When MgPt2Ni (Cmmm) (+6.75% shear, axes [010] and [100]) is calculated with PBEsol (remark: without LO-TO splitting), the top zone-centre optical mode is 367 1/cm. We ran PET-MAD-S 1.6 (machine-learned potential) on SrCuZn2Sn (Imm2) (remark: without LO-TO splitting) and found that its top zone-centre optical mode is 187 1/cm. We ran r²SCAN on Pb4SnSTe4 (R3m) (remark: without LO-TO splitting) and found that its top zone-centre optical mode is 184 1/cm. We ran HSE06 on PbMoF6 (R-3) (remark: without LO-TO splitting) and found that its top zone-centre optical mode is 629 1/cm. We ran r²SCAN on VReP2 (P-3m1) (remark: without LO-TO splitting) and found that its top zone-centre optical mode is 451 1/cm. We ran HSE06+D3 on HfS3 (P2_1/m) (+4.5% strain along the [010] axis, no transverse cell relaxation) (remark: without LO-TO splitting) and found that its top zone-centre optical mode is 556 1/cm. Measurements on unstrained HfS3 (P21/m) find a highest zone-centre phonon of 524 cm⁻¹ (298 K, Ag mode, Raman). When Pd2In3 (P-3m1) (under uniaxial strain of -1.2% in the [0001] direction) is calculated with PBEsol (remark: doubtful: the k-mesh, or the interpolation on it, may be too coarse; without LO-TO splitting), the top zone-centre optical mode is 191 1/cm. When Hf2ZrGa3Al6 (Fmmm) (at a pressure of 4 GPa) is calculated with PBEsol (remark: without LO-TO splitting), the top zone-centre optical mode is 357 1/cm. When MoSiC2 (R3m) is calculated with PET-OMAD-S (machine-learned potential) (remark: without LO-TO splitting), the top zone-centre optical mode is 779 1/cm. When In2MnHgF6 (Fm-3m) is calculated with PBEsol (remark: without LO-TO splitting), the top zone-centre optical mode is 569 1/cm. We ran r²SCAN+D3(BJ) on Cs2GeF2Cl4 (I4/mmm) (at a pressure of 4 GPa) (remark: without LO-TO splitting) and found that its top zone-centre optical mode is 566 1/cm. When AuC2N3 (Cmcm) is calculated with r²SCAN+D3(BJ) (remark: without LO-TO splitting), the top zone-centre optical mode is 2473 1/cm. We ran HSE06+D3(BJ) on SiO2 (P-3m1) (remark: without LO-TO splitting) and found that its top zone-centre optical mode is 879 1/cm. When SiO2 (rutile (stishovite), P42/mnm) is measured, the highest zone-centre phonon is 967 cm⁻¹ (Raman scattering). When Be2Cd2SeTe3 (Fmm2) is calculated with PET-OMAD-S (machine-learned potential) (remark: without LO-TO splitting), the top zone-centre optical mode is 463 1/cm. We ran SevenNet-l3i5 (machine-learned potential) on zinc-blende CdSe (remark: without LO-TO splitting) and found that its top zone-centre optical mode is 162 1/cm. In experiments on it, the zone-centre TO phonon is 169 cm⁻¹ (zincblende, 300 K). We ran HSE06 on Mg2CdPd3Zn2 (Immm) (remark: without LO-TO splitting) and found that its top zone-centre optical mode is 261 1/cm.